Mg3NSb [Pm-3m] (at 4 GPa) was studied in DFT-HSE06, where its volume per atom equals 16 A^3/atom. Ti6ZnSn2 [P-62m, No. 189] was studied in DFT-PBEsol, where its bulk elastic modulus equals 121 GPa. Within DFT-r2SCAN, CdAuSn [F-43m, No. 216] is found to have a ΔEf of -0.2 eV per atom. Nb5TaSn2 [P-4m2] was studied in DFT-PBEsol, where its volume per atom equals 18 A^3/atom. PdNi5 [P-6m2, No. 187] was studied in OFR2, where its near-Fermi-level density of states (DOS, window half-width ≈ 0.2 eV) equals 1.931 states/eV per atom, its spin polarisation in the vicinity of the Fermi level equals -81.65 % and its largest atomic spin magnetic moment equals 0.732 μ_B. Within r²SCAN-L, Cd3BeSeTe3 [Pmm2, No. 25] is found to have a me* of 0.12 m0. KInO2 [R3m, No. 160] (lattice fixed to that of KScO2) was studied in DFT-r2SCAN, where its average nearest-neighbor distance ⟨dNN⟩ equals 2.305 angstrom and its ⟨dNN⟩ (In site, 6-fold coordination) equals 2.194 angstrom. Within SevenNet-0 (machine-learned potential), Cu3SbTeS3 [R3m] is found to have a volume per atom of 22 A^3/atom. Within DFT-HSE06, In3Ga2AlP6 [P-4m2, No. 115] is found to have a calculated minimum vertical band gap of 2.052 eV. Within DFT-r2SCAN, stannite Cu2CdSiTe4 [I-42m] is found to have a lattice constant a of 6.147 angstrom, a lattice constant c of 11.85 angstrom, a mass per unit volume of 5.768 g/cm^3 and an average nearest-neighbor distance ⟨dNN⟩ of 2.595 angstrom. When it is measured, a = 6.073 Å (tetragonal) and the density is 5.86 g/cm³ (stannite, 300 K, X-ray). BaSrCdB2O6 [Cm, No. 8] was studied in evGW0@r²SCAN, where its calculated bandgap energy equals 5.7 eV. MgCu2GeTe4 [I-42m, No. 121] was studied in optPBE-vdW, where its GH equals 17.77 GPa, its VRH Young's modulus equals 46.87 GPa, its c11 equals 58.94 GPa, its c12 equals 36.47 GPa, its c13 equals 35.36 GPa and its c33 equals 56.04 GPa. Zr2PdN [P63/mmc, No. 194] was studied in DFT-PBEsol, where its ΔEf equals -1.2 eV per atom. CsAuO [Cmcm, No. 63] was studied in DFT-PBEsol, where its volume per atom equals 30 A^3/atom. As measured, CsAuO (I4/mmm) has a volume of 26.54 Å³/atom (diffraction). Within DFT-HSE06, ε-Ag3Sn [Pmmn] (-2% biaxial strain in the (001) plane) is found to have a calculated bandgap energy of 0.0 eV. In the lab, unstrained Ag3Sn (Pmmn) shows a band gap of 0 eV (a metal, no gap). Within vdW-DF2, Nb2CSi [Imm2] (remark: doubtful: the cells may differ in a second way, such as a distortion that only some of them made, so their differences needn't come from the stated change) is found to have a near-Fermi-level density of states (DOS, window half-width ≈ 0.2 eV) of 0.346 states/eV per atom and an average band velocity magnitude at EF of 2.505 10⁵ m/s. Ge2BiInTe5 [Cm] was studied in vdW-DF2, where its ΔEf equals -0.1 eV per atom. CuHg2InSe4 [I-4] was studied in DFT-r2SCAN, where its wavenumber of the lowest-lying optical phonon at the Brillouin zone centre (negative if imaginary) equals 27.81 cm⁻¹. CdSiN2 [I-42d, No. 122] was studied in DFT-HSE06, where its calculated bandgap energy equals 3.0 eV. Within DFT-r2SCAN, Mg2PbSiSb4 [I-4] is found to have a calculated bandgap energy of 0.4 eV. MnIn [P6/mmm, No. 191] was studied in PBEsol+DMFT, where its largest lasting magnetic moment of any d shell in the paramagnetic regime equals 3.431 μ_B and its largest instantaneous d-shell moment m_inst equals 3.596 μ_B. Within DFT-HSE06, Ba2Sc2O5 [P4/mmm, No. 123] (remark: without LO-TO splitting) is found to have a highest phonon wavenumber at q = 0 (without LO–TO splitting) of 742 cm⁻¹. 1T-SnSe2 [P-3m1] was studied in HSE12, where its calculated minimum vertical band gap equals 2.105 eV. As measured, it has a smallest direct gap of 1.62 eV (optical measurement). In4SeS3 [Cm, No. 8] ((100) biaxial strain, ε = -0.5%) was studied in rVV10, where its wavenumber of the lowest-lying optical phonon at the Brillouin zone centre (negative if imaginary) equals 42.76 cm⁻¹. Y2TiNiCu2Al3 [Amm2, No. 38] was studied in SevenNet-l3i5 (machine-learned potential) (remark: without LO-TO splitting), where its highest phonon wavenumber at q = 0 (without LO–TO splitting) equals 331 cm⁻¹. Within SCAN+rVV10, Ca2MgS3 [P-3m1] is found to have a ΔEf of -2.2 eV per atom. Cs2BaPtO4 [I-4m2, No. 119] was studied in DFT-r2SCAN, where its mass per unit volume equals 6.740 g/cm^3, its average nearest-neighbor distance ⟨dNN⟩ equals 2.307 angstrom, its lattice constant a equals 6.669 angstrom, its lattice constant c equals 7.337 angstrom and its average Cs-site bond length (first coordination sphere) equals 2.942 angstrom. MgZn2O3 [P-3m1] was studied in DFT-r2SCAN, where its volume per atom equals 10 A^3/atom. HfPtZn2 [Fm-3m, No. 225] was studied in optB86b-vdW, where its volume per atom equals 15 A^3/atom. CsRbAu2F8 [Imm2] was studied in r²SCAN+D3(BJ)-ATM, where its volume per atom equals 18 A^3/atom. NaSrSb [F-43m] was studied in DFT (LDA) (remark: without LO-TO splitting), where its highest phonon wavenumber at q = 0 (without LO–TO splitting) equals 147 cm⁻¹. Within PBEsol+D3(BJ), CdMg3Te4 [Pmm2] is found to have a wavenumber of the lowest-lying optical phonon at the Brillouin zone centre (negative if imaginary) of 32.73 cm⁻¹, a relative permittivity εr (electronic contribution, averaged over directions) of 6.221 and a directionally averaged long-wavelength refractive index of 2.494.